r2SCAN meta-GGA run on Ti2NbO6 in P42/mnm finished: net spin moment = 0.11 μB/atom
r²SCAN+rVV10 run on Sb8Se3S9 in P-1 finished: bulk modulus B0 = 29 GPa
HSE06 hybrid DFT run on CuZn2GaS4 in I-42m finished: calculated smallest direct gap = 2.69 eV, calculated band-gap energy (incl. SOC) = 2.68 eV
optB86b-vdW run on CaSn₄Te₅ in #139 finished: average volume per atom = 32.2 Å³ per atom
r2SCAN meta-GGA run on UCoGa5 in P4/mmm finished: average volume per atom = 18.4 Å³ per atom; vs measured: volume 17.24 Å³/atom (diffraction)
r2SCAN meta-GGA run on G-phase Nb₆Co₁₆Ge₇, (1 1 0) surface finished: surface formation energy = 2.12 J/m2
r²SCAN+rVV10 run on MnPd₅S in #123 finished: ρ = 9.81 g/cm^3, decomposition energy (negative if stable) = -2 meV/atom, cohesive energy (E_coh) = 4.47 eV atom⁻¹, N(EF) = 0.37 per eV per atom
r2SCAN meta-GGA run on LaPa15N16 in Im-3m finished: ρ = 13.03 g/cm^3, decomposition energy (negative if stable) = 18 meV/atom, cohesive energy (E_coh) = 7.22 eV atom⁻¹, N(EF) = 0.57 per eV per atom